Simulation summary

1. Ca2 Ir1 Mn1 Si2 (P2_1/m, #11): r2SCAN volumetric mass density 5.48 g cm⁻³, energy above the lowest-energy combination of other phases 87 meV atom⁻¹, cohesive energy Ec 4.61 eV/atom, total DOS at the Fermi energy 0.28 per eV per atom
2. Al1 Ge1 Li1 Se4 (I222, #23): r2SCAN+rVV10 calculated smallest direct band-gap energy Eg,dir 2.02 eV
3. Ba2 Ca1 O6 (P2_1/c, #14): HSE06 calculated smallest direct band-gap energy Eg,dir 4.10 eV
4. Hf3 In1 S6 (P-31m, #162): r2SCAN total magnetic moment per atom 0.00 Bohr magnetons per atom
5. (111)-oriented Ca1 H1 Pd1 surface (P4/mmm, #123): r2SCAN surface energy per unit area 0.88 J/m^2
6. (111)-oriented Ga1 Li1 Ni2 surface (Fm-3m, #225), no spin: r2SCAN surface energy per unit area 1.50 J/m^2
7. GaSb (dopant: Be, doping density: 10^19.65/cm³, growth: 600 °C at anion share 0.54): VASP (PBEsol) log10 hole carrier concentration (cm-3) 19.68, acceptor binding energy 0.0100 eV, decimal logarithm of the compensation charge density in cm⁻³ 14.3, log₁₀ solid solubility (cm⁻³) 20.32, dopant supersaturation -0.314 eV
8. CsTlF2 (P21/m): r2SCAN+rVV10 ΔHf -2.38 eV/atom
9. KBCl4 (P21): r2SCAN+rVV10 ΔHf -1.59 eV/atom
10. (0001)-oriented Gd1 P1 Pd1 surface (P6_3/mmc, #194): RPBE DFT-RPBE adsorption energy E_ads of C 2.83 eV
11. Ru: the Ru(0001) surface with 1 C, 2 N and 2 H added, structure d82bbb: our DFT code (PBEsol) E − E_start -3.72 eV
12. GdOI (R-3m): r2SCAN+rVV10 V/N 24.1 Å³/atom
13. Cs2Pt4CdZn (Pmma), (100) surface: PBE WF 1.33 eV
14. hexagonal lanthanum tribromide, no spin: r2SCAN ΔHf -2.31 eV/atom; vs lab value: LaBr3 (P63/m): formation enthalpy = -218.7 kcal/mol, or -2.371 eV/atom
15. gallium-doped germanium with a dopant concentration of 10^17.8 cm⁻³, grown at 600 °C under a hydrogen partial pressure of 10^−1 bar and subsequently annealed at 300 °C: VASP (PBEsol with hybrid band edges) (remark: in holes, at the solubility limit) log10 of the doping limit in cm⁻³ 20.39
16. Ir3Ru on Ru(0001) at 160 °C and 10000 Pa: RPBE (remark: counted from water less hydrogen) ΔE_O 0.72 eV
17. SiO2: α-quartz with 1 Al, 1 N and 1 H added, and 2 O and 1 Si removed, in charge state +2, structure 2e6541: our DFT code (PBEsol) E − E_start -1.91 eV
18. Hf2 S6 Tl1 Zr1 (P-62m, #189): r2SCAN V/N 25.3 Å³/atom
19. Cu5 Se3 Tl1 (P2_1/m, #11), element: Cu, temperature: 600, vacancies: 0: PET-OMAD corrected by PBEsol, by classical dynamics log₁₀ D*_Cu (600 K, perfect crystal, MD with DFT-corrected potential, value or upper limit) -6.63 cm²/s, log₁₀ Cu-ion conductivity (or upper bound) of the defect-free crystal at 600 K from MD with a DFT-corrected potential -1.48 S/cm, activation energy for Cu diffusion in the perfect crystal from MD with a DFT-corrected potential 0.57 eV
20. 3R-NbS2 (R3m): optB86b-vdW total magnetic moment per atom 0.00 Bohr magnetons per atom
21. Br1 I3 Pb2 (P3m1, #156): r2SCAN+rVV10 volumetric mass density 5.99 g cm⁻³, energy above the lowest-energy combination of other phases 12 meV atom⁻¹, cohesive energy Ec 2.81 eV/atom
22. Nb3V2Ge3 (P63/mcm): r2SCAN V/N 15.4 Å³/atom
23. As2 Ba2 Cd1 (Ibam, #72), neutral cadmium vacancy (V_Cd): r2SCAN net moment change per monovacancy (ΔM_vac) 0.00 μB
24. Pr2 Pt1 (Pnma, #62): r2SCAN (remark: 4f moments left out) total magnetic moment per atom 0.00 Bohr magnetons per atom
25. (110)-oriented Be1 Hf1 surface (Pm-3m, #221): r2SCAN+rVV10 surface energy per unit area 2.65 J/m^2
26. orthorhombic perovskite caesium lead chloride, sulfur replacing chlorine (S_Cl): r2SCAN+rVV10 HR factor of the defect 56.0, spectral width of the emission at room temperature 0.52 eV
27. Sc4C2PI (P-6m2): r2SCAN+rVV10 ΔHf -1.03 eV/atom
28. CdAl2Se4 (Fd-3m): HSE06 calculated E_gap 2.39 eV; vs lab value: CdAl2Se4 (I-4): band gap = 3.07 eV (single crystal, 85 K, transmittance and reflectance)
29. LaRu (Pm-3m), (110) surface: PBE WF 2.95 eV
30. Ag1 Li1 O1 (I4/mmm, #139): r2SCAN volumetric mass density 5.49 g cm⁻³, energy above the lowest-energy combination of other phases -6 meV atom⁻¹, cohesive energy Ec 3.55 eV/atom
31. (111)-oriented B1 Mg8 Pt4 surface (Fd-3m, #227): RPBE DFT-RPBE adsorption energy E_ads of H -0.24 eV, RPBE Ead(CO) -0.72 eV, difference in adsorption energy (H minus CO) calculated with the RPBE functional 0.48 eV
32. Ba5 Nb2 O10 (Cmc2_1, #36): r2SCAN total magnetic moment per atom 0.00 Bohr magnetons per atom